Calculated properties

LDA predicts that GeSe (P6<sub>3</sub>/mmc, #194) ((10-10) in-plane biaxial strain of -1.2%) has an atomic volume of 21.0 A^3/atom. In the lab, unstrained GeSe (Pnma) shows a volume of 22.57 Å³/atom (diffraction). PBEsol gives SnSi4O9 (C2) (at 1.5 GPa) an atomic volume of 11.0 A^3/atom. PET-MAD-S 1.6 (machine-learned potential) predicts that pyrite-type N<sub>2</sub>Pt ((001) in-plane biaxial strain of +1.6%) has an atomic volume of 9.6 A^3/atom. HSE03 predicts that Co<sub>2</sub>MnNi<sub>9</sub> (P4/mmm, #123) has an atomic volume of 11.3 A^3/atom. PBEsol gives Ba2SnSe2S2 (P21/m) an atomic volume of 30.4 A^3/atom. rev-vdW-DF2 predicts that AuH<sub>2</sub>LiS<sub>2</sub> (Pm, #6) has an atomic volume of 16.2 A^3/atom. PBEsol predicts that CaCs<sub>2</sub>Mn<sub>2</sub>Te<sub>4</sub> (C2/m, #12) ((010) in-plane biaxial strain of +0.8%) has an atomic volume of 35.0 A^3/atom. HSE06 predicts that TiO (P-62m) (-0.75% biaxial strain in the (0001) plane) has an atomic volume of 10.0 A^3/atom. When unstrained TiO (Fm-3m) is measured, the volume is 9.89 Å³/atom (diffraction). SOGGA predicts that Hf4Si2CO (P-3m1) has an atomic volume of 14.6 A^3/atom. r2SCAN predicts that Al<sub>3</sub>GaSe<sub>8</sub>Sr<sub>2</sub> (Pm, #6) has an atomic volume of 27.2 A^3/atom. PET-OMat-S (machine-learned potential) predicts that Pt<sub>2</sub>Te<sub>3</sub> (R-3m, #166) has an atomic volume of 25.2 A^3/atom. Measurements on Pt2Te3 (R-3m) find a volume of 23.54 Å³/atom (diffraction). PBEsol gives MgMn4Se2Te3 (I-4m2) an atomic volume of 28.4 A^3/atom. PBEsol gives Hf<sub>2</sub>NbSb (Ama2, #40) an atomic volume of 19.8 A^3/atom. PET-OMAD-S (machine-learned potential) predicts that Ta3W13 (Amm2) (at 10 GPa) has an atomic volume of 15.5 A^3/atom. r2SCAN+D3(BJ) predicts that CIN (Pmmn) has an atomic volume of 26.5 A^3/atom. MACE-MPA-0 (machine-learned potential) gives Hg<sub>2</sub>SSe<sub>4</sub>Zn<sub>3</sub> (R3m, #160) an atomic volume of 25.7 A^3/atom. r2SCAN gives Cd3HgZn4Se8 (R3m) (at 6 GPa) an atomic volume of 23.7 A^3/atom. r2SCAN+D3(BJ) gives HfZrMoTiO8 (P222) an atomic volume of 10.5 A^3/atom. SevenNet-0 (machine-learned potential) gives Lu<sub>3</sub>O<sub>6</sub>Y (R-3, #148) an atomic volume of 14.4 A^3/atom. HSE06 predicts that As<sub>2</sub>CoRe (P6<sub>3</sub>/mmc, #194) has an atomic volume of 14.4 A^3/atom. MS2 predicts that CuHgAlSe3 (Cm) has an atomic volume of 23.7 A^3/atom. PET-OMat-S (machine-learned potential) gives Cl<sub>5</sub>Cs<sub>2</sub>In (P4/mmm, #123) (uniaxial [100] strain of -1%) an atomic volume of 37.9 A^3/atom. PET-MAD-S 1.6 (machine-learned potential) predicts that orthorhombic In3GaAlSb5 (Imm2) has an atomic volume of 32.6 A^3/atom. PET-MAD-S 1.6+D3(BJ) (machine-learned potential) predicts that La<sub>4</sub>O<sub>12</sub>Ti<sub>3</sub> (R-3, #148) has an atomic volume of 12.1 A^3/atom. Experimentally, it has a volume of 12.33 Å³/atom (diffraction). r2SCAN predicts that AuPdTi (I4mm, #107) has an atomic volume of 16.0 A^3/atom. PBEsol gives BNi<sub>2</sub> (I4/mcm, #140) an atomic volume of 8.5 A^3/atom. Measurements on BNi2 (I4/mcm) find a volume of 8.82 Å³/atom (diffraction). AM05 gives Ag<sub>3</sub>Al<sub>2</sub>Sr (P6/mmm, #191) (uniaxial [0001] strain of +3%) an atomic volume of 20.4 A^3/atom. r2SCAN gives Ba3Ga3Si2SbO14 (P321) an atomic volume of 14.2 A^3/atom. r2SCAN predicts that C<sub>2</sub>Cr<sub>3</sub>N<sub>4</sub>W<sub>3</sub> (P3m1, #156) has an atomic volume of 9.6 A^3/atom. PET-OMat-S (machine-learned potential) predicts that rhombohedral KNbO<sub>3</sub> ((10-10) in-plane biaxial strain of +1%) has an atomic volume of 13.8 A^3/atom. In the lab, unstrained KNbO3 (P4mm) shows a volume of 12.98 Å³/atom (diffraction). HSE06 gives Pb5CdSeTe5 (P3m1) an atomic volume of 32.6 A^3/atom. PBEsol predicts that Au<sub>8</sub>BiIn<sub>2</sub> (P-1, #2) ((100) in-plane biaxial strain of +0.8%) has an atomic volume of 19.7 A^3/atom.